{"formula": "Y₁₀PN", "sg": "P2/m", "xc": "r2SCAN+SOC", "volume [Å³/atom]": 29.3}
{"formula": "B₂Cl₃I₃", "sg": "P-6", "case": "at 1.5 GPa", "xc": "HSE06+D3", "volume [Å³/atom]": 31.2}
{"formula": "Fr4BiAsP4", "sg": "Fmm2", "xc": "DFT-PBEsol", "volume [Å³/atom]": 39.6}
{"formula": "YGa₂Cu₃O₆", "sg": "C2/m", "xc": "DFT-HSE06", "volume [Å³/atom]": 12.3}
{"formula": "ZrHf2S2Se4", "sg": "C2", "xc": "r2SCAN+rVV10", "volume [Å³/atom]": 24.5}
{"formula": "AlGeO₃", "sg": "P-31m", "case": "at 2.5 GPa", "xc": "DFT-PBEsol", "volume [Å³/atom]": 11.5}
{"formula": "Cd₅Ag", "sg": "P4/mmm", "xc": "optPBE-vdW", "volume [Å³/atom]": 22.2}
{"formula": "Sr₂Li₂CoO₂S₂", "sg": "I4/mmm", "case": "+0.75% uniaxial strain along [001]", "xc": "DFT-PBEsol", "volume [Å³/atom]": 15.5}
{"formula": "PbTe", "sg": "P6₃/mmc", "case": "+1.2% biaxial strain in the (11-20) plane", "xc": "GFN1-xTB (tight binding)", "volume [Å³/atom]": 30.3, "measured": "unstrained PbTe (Fm-3m): volume = 33.73 Å³/atom (diffraction)"}
{"formula": "LaHg₃Al", "sg": "I4mm", "case": "-0.5% biaxial strain in the (001) plane", "xc": "SevenNet-l3i5 (machine-learned potential)", "volume [Å³/atom]": 25.0}
{"formula": "ScTaC2", "sg": "R3m", "xc": "SevenNet-0 (machine-learned potential)", "volume [Å³/atom]": 12.2}
{"formula": "InBSb₂", "sg": "R3m", "xc": "DFT-r2SCAN", "volume [Å³/atom]": 25.0}
{"formula": "YMoGe", "sg": "P4/nmm", "xc": "r2SCAN+rVV10", "volume [Å³/atom]": 19.7}
{"formula": "CuCdAlS₃", "sg": "Cm", "case": "-1% biaxial strain in the (001) plane", "xc": "MACE-MPA-0 (machine-learned potential)", "volume [Å³/atom]": 20.9}
{"formula": "La₆Sb₂AsTe₃", "sg": "C2/m", "xc": "DFT-r2SCAN", "volume [Å³/atom]": 33.8}
{"formula": "CeNI", "sg": "P4/nmm", "xc": "r2SCAN+D3(BJ)", "volume [Å³/atom]": 24.5}
{"formula": "Nb₅In", "sg": "P4/mmm", "xc": "DFT-r2SCAN", "volume [Å³/atom]": 18.6}
{"formula": "Nb4W", "sg": "I4/m", "case": "+0.75% biaxial strain in the (001) plane", "xc": "MACE-MPA-0 (machine-learned potential)", "volume [Å³/atom]": 17.9}
{"formula": "B₄N₂AsP", "sg": "Pm", "xc": "DFT-HSE06", "volume [Å³/atom]": 9.0}
{"formula": "Sr₂Ga₂Al₂TeS₇", "sg": "Cm", "case": "+1.2% uniaxial strain along [100]", "xc": "PET-OMAD-S (machine-learned potential)", "volume [Å³/atom]": 24.1}
{"formula": "RaBaSe₂", "sg": "R-3m", "xc": "PET-MAD-S 1.6 (machine-learned potential)", "volume [Å³/atom]": 38.2}
{"formula": "Mg₄ZnO₅", "sg": "I4/mmm", "case": "+1.2% biaxial strain in the (001) plane", "xc": "PET-OMat-S+D3(BJ) (machine-learned potential)", "volume [Å³/atom]": 9.6}
{"formula": "NbRuNiAl", "sg": "I-4m2", "case": "at 2 GPa", "xc": "HSE03+SOC", "volume [Å³/atom]": 13.8}
{"formula": "HfTaNi₄Si₄", "sg": "Cmmm", "xc": "DFT-HSE06", "volume [Å³/atom]": 13.0}
{"formula": "MgSc₂O", "sg": "R-3m", "xc": "MS2", "volume [Å³/atom]": 17.3}
{"formula": "Lu₂NbPO₈", "sg": "P-42m", "xc": "mBEEF", "volume [Å³/atom]": 11.2}
{"formula": "MgLiVO₄", "sg": "Cmcm", "case": "at 2.5 GPa", "xc": "PET-OMAD-S+D3(BJ) (machine-learned potential)", "volume [Å³/atom]": 10.2, "measured": "MgLiVO4 (Cmcm) at ambient pressure: volume = 10.80 Å³/atom (293 K, diffraction)"}
{"formula": "Sc₂NbZn", "sg": "P4/mmm", "xc": "r2SCAN+rVV10", "volume [Å³/atom]": 19.3}
{"formula": "CuAu-type CuInS₂", "case": "-0.5% biaxial strain in the (001) plane", "xc": "PET-MAD-S 1.6+D3(BJ) (machine-learned potential)", "volume [Å³/atom]": 20.8, "measured": "unstrained CuInS2 (I-42d): volume = 21.04 Å³/atom (diffraction)"}
{"formula": "PbBi₂TiO₆", "sg": "R3", "xc": "MACE-MPA-0 (machine-learned potential)", "volume [Å³/atom]": 15.8}
{"formula": "PtCu4", "sg": "I4/m", "xc": "DFT-PBEsol", "volume [Å³/atom]": 12.2}
{"formula": "CsN₂", "sg": "I4/mmm", "xc": "r2SCAN+SOC", "volume [Å³/atom]": 25.8}